Calculated properties

crystal; space group; system; theory; remark; result; expt.
ZrSn2PtSe8; No. 10; -; vdW-DF2; -; average volume per atom 28.7 Å³/atom; -
MgSe; No. 194; -; HSE06; -; theoretical electronic band gap 2.90 eV; MgSe (zinc blende, F-43m): band gap 4.05 eV (300 K)
Al8P5Sb3; No. 38; -; r2SCAN; -; "longitudinal sound speed in the polycrystalline material 6.360 km/s; transverse elastic wave velocity in the polycrystal 3.623 km/s; Debye temperature derived from elastic moduli 418.1 K"; -
Zr3O; No. 182; -1.5% biaxial strain in the (11-20) plane; r2SCAN; -; average volume per atom 17.7 Å³/atom; unstrained Zr3O (R-3c): volume 17.83 Å³/atom (diffraction)
ScRhSnAl4; P4/mmm; +1% biaxial strain in the (100) plane; HSE06; -; average volume per atom 18.1 Å³/atom; -
Cr2Co3; I4/mmm; -; MS-PBEl; -; near-Fermi-level density of states (DOS, window half-width ≈ 0.2 eV) 0.822 states/eV per atom; -
Al6N3As2P; No. 8; -; PET-MAD-S 1.6 (machine-learned potential); -; lowest q = 0 optical phonon frequency ν_opt (minus sign if imaginary) 103.9 cm⁻¹; -
Y4N2STeSe; P-1; P-1 order with 60% unlike pairs; M06-SX; -; theoretical electronic band gap 2.36 eV; -
Mn3FeNi4; No. 10; -; GAM; -; net magnetization 2.13 Bohr magnetons per atom; -
La4Bi3Te; No. 47; -; PBEsol; -; average volume per atom 34.6 Å³/atom; -
ZnBr2; No. 122; -; PBEsol; -; average volume per atom 29.6 Å³/atom; ZnBr2 (I41/acd): volume 29.42 Å³/atom (diffraction)
C6H18N8O6S2; No. 2; -3.6% biaxial strain in the (001) plane, other dimensions held; rVV10; doubtful; orientationally averaged effective hole mass (harmonic average) 6.229 m_e; -
ZrVCu2Ga4; No. 99; -; r2SCAN; without LO-TO splitting; highest phonon wavenumber at q = 0 (without LO–TO splitting) 265 cm⁻¹; -
Zn2SnGeP4; No. 5; C2 order; LDA; doubtful: it includes the strain energy of another functional's geometry; energy relative to the ordered I-4 structure 1.916 meV atom⁻¹; -
KRb2Ag3BiSb; No. 160; -; HSE06; -; average volume per atom 35.0 Å³/atom; -
CaAu5Si2; No. 71; -0.5% uniaxial strain along [010]; PBEsol; -; "near-Fermi-level density of states (DOS, window half-width ≈ 0.2 eV) 0.319 states/eV per atom; strain-induced change in total energy 0.221 meV atom⁻¹; uniaxial stress (tension positive) -0.769 GPa"; -
V4Re5; No. 139; -; r2SCAN; -; near-Fermi-level density of states (DOS, window half-width ≈ 0.2 eV) 0.566 states/eV per atom; -
α-AgSbS2; No. 15; +1.2% biaxial strain in the (100) plane; r2SCAN; -; electron band mass 0.63 m_e; -
CO2 phase III; -; -; r2SCAN+D3(BJ); -; electron band mass 0.71 m_e; -
CsSrSb; P63/mmc; -; r2SCAN; -; average volume per atom 39.5 Å³/atom; -
ZrGa2F8; C2/m; -; HSE06; -; electron band mass 1.11 m_e; -
K2LiYb3S6; No. 12; -; r2SCAN; -; "calculated density 4.608 g cm⁻³; avg. NN distance rNN 2.791 Å; lattice parameter c 7.351 Å; β (conventional cell) 108.2 deg; average of the 6 shortest interatomic distances from the Li site 3.011 Å"; -
Lu6TeO12; No. 148; -; r2SCAN; -; "calculated density 9.267 g cm⁻³; avg. NN distance rNN 2.072 Å; unit cell dimension a 9.640 Å; lattice parameter c 9.147 Å; average of the 7 shortest interatomic distances from the Lu site 2.308 Å"; -
Ga5N3As2; No. 5; -; HSE06; -; theoretical electronic band gap 1.50 eV; -